Formula & Space group & Case & Functional & Remark & Result & measured \\
\hline
hexagonal Sc₆FePd₂(101̄0) slab & P6̄2m, hexagonal & - & DFT-r2SCAN & - & work function Φ 3.19 eV & - \\
Dy5Lu3Os2Al2 & F-43m & - & DFT-r2SCAN & - & theoretical density 9.96 g/cc; electronic DOS g(E_F) 0.63 per eV per atom & - \\
triclinic Li₇Ba₆Cu₃MgGe₄Si₂S₂₄ & P1, triclinic & - & DFT-r2SCAN & - & theoretical density 3.37 g/cc; ΔE vs. competing phases 15 meV/atom; cohesive energy of the solid 4.19 eV/atom & - \\
monoclinic SrBe₄O₅ & C2, monoclinic & - & DFT-r2SCAN & - & modulus of elasticity 220 GPa & - \\
MgBeAl4Si2N8 & Pm & - & DFT-r2SCAN & - & bulk elastic modulus 206 GPa & - \\
triclinic Cu₁₆PdIn₈Al₈S₃₁ & P1, triclinic & - & r2SCANh & - & theoretical density 4.28 g/cc & - \\
monoclinic Sc₃ZrO₆ & P2₁/m, monoclinic & - & DFT-r2SCAN & - & bulk elastic modulus 200 GPa & - \\
tetragonal FeZn & P4/nmm, tetragonal & - & DFT-r2SCAN & - & ΔE_f 0.03 eV/atom & - \\
Ba2CdSnO5 & Ima2 & - & DFT-r2SCAN & - & bulk elastic modulus 96 GPa & - \\
zincblende Ge₀.₅Si₀.₅ & F4̄3m, cubic & - & HSE06 with spin-orbit coupling & - & difference between the direct and fundamental band gaps (HSE06+SOC) 1.54 eV; E_g(HSE06) − E_g(HSE06+SOC) 0.06 eV & - \\
cubic Tl₄MoO₅ & P2₁3, cubic & - & DFT-r2SCAN & - & V/N 25.1 Å³ per atom & - \\
monoclinic MgZn₈GeF₂₀ & C2/m, monoclinic & - & DFT-HSE06 & - & net spin moment 0.00 μB per atom & - \\
tetragonal Cs₆Na₃F₂ & P4/mbm, tetragonal & - & r2SCAN+rVV10 & - & theoretical density 2.69 g/cc; cohesive energy of the solid 1.82 eV/atom & - \\
Ruddlesden-Popper Sr₂FeO₄(001) slab & - & - & DFT-r2SCAN & - & adsorption energy of the undissociated H₂ molecule with the r²SCAN meta-GGA -0.08 eV & - \\
orthorhombic Ti₃Sn₂W₂O₁₆ & Aea2, orthorhombic & - & r2SCAN+rVV10 & - & net spin moment 0.00 μB per atom & - \\
tetragonal ZnBeSnSiN₄ & I4̄, tetragonal & - & DFT-r2SCAN & - & theoretical density 5.42 g/cc; ΔE vs. competing phases 48 meV/atom; cohesive energy of the solid 4.72 eV/atom & - \\
orthorhombic RbKMgSiTe₂Se₂ & Cmm2, orthorhombic & - & r2SCAN+rVV10 & - & net spin moment 0.00 μB per atom & - \\
hexagonal BaCa₂H₆ & P6̄2m, hexagonal & - & DFT-r2SCAN & - & bulk elastic modulus 41 GPa & - \\
cubic MoIn₂₆SnP₂₆(331) slab & F4̄3m, cubic & - & DFT-r2SCAN & may be polar & specific surface energy 0.72 J/m^2 & - \\
triclinic SrBi₆O₄(PO₄)₄ & P1̄, triclinic & - & DFT-HSE06 & - & calculated band gap E_g 4.93 eV & - \\
monoclinic VTe2 & C2/m & (20-1) surface & r2SCAN+rVV10 & - & work function Φ 5.18 eV & VTe2 (P-3m1): work function 4.7 eV (film, 1 layer, (001) face, 300 K, synchrotron photoemission) \\
monoclinic KSrPtIrO₆ & P2₁/m, monoclinic & - & DFT-r2SCAN & - & net spin moment 0.00 μB per atom & - \\
triclinic ordered In₁.₅Ga₀.₅Ge₅N₈ & P1, triclinic & Va_In (q = 0) defect & DFT-r2SCAN & - & change in net spin moment caused by a single vacancy 1 μB & - \\
monoclinic silver trifluoride & P2₁/c, monoclinic & - & DFT-r2SCAN & - & shear modulus G 11 GPa; modulus of elasticity 29 GPa & - \\